DFT results

Crystal, Symmetry, Case, Method, Remark, Intrinsic resistivity at 300 K [μΩ·cm], experimental value
N2 Nb1 Ti1, P-6m2, -, r²SCAN, -, 37.5, -
Ti2TaC3, P-3m1, -, PBEsol, -, 15.4, -
N3 Ta1 W2, P-6m2, -, r²SCAN, doubtful, 62.3, -
Nb2AlC MAX phase, P63/mmc, -, r²SCAN, -, 16.2, resistivity 39 μΩ cm (295 K)
Hf2CN, R-3m, -, r²SCAN, -, 11.1, -
fcc Cu, -, "(001) biaxial strain, ε = -1.6%", r²SCAN, -, 1.7, "unstrained Cu (fcc, Fm-3m): resistivity 1.71 μΩ cm (300 K)"
AgCuSn, F-43m, on the lattice of AgCuAl, PBEsol, -, 3.8, -
hcp Mg, P63/mmc, -, r²SCAN, -, 4.1, resistivity 4.47 μΩ cm (pure)
Mo, Im-3m, +1.6% biaxial strain in the (001) plane, r²SCAN, -, 6.0, unstrained Mo (Im-3m): resistivity 5.2 μΩ cm (293 K)
Si1 Zr2, I4/mcm, -, PBEsol, -, 19.6, resistivity 49.4 μΩ cm (tetragonal)
211 MAX phase V2AlC, -, pressure: 12 GPa, r²SCAN, -, 14.1, V2AlC (P63/mmc) at ambient pressure: resistivity 25 μΩ cm (300 K)
WC-type MoP, -, -, r²SCAN, -, 11.1, -